CHGNet 0.3.0 (machine-learned potential) predicts that hcp zirconium has a volume of 23 Å³/atom. In the lab, it shows a volume of 23.28 Å³/atom (diffraction). HSE06@PBE predicts that CaMgS2 (R-3m) has a computed band gap of 3.9 eV.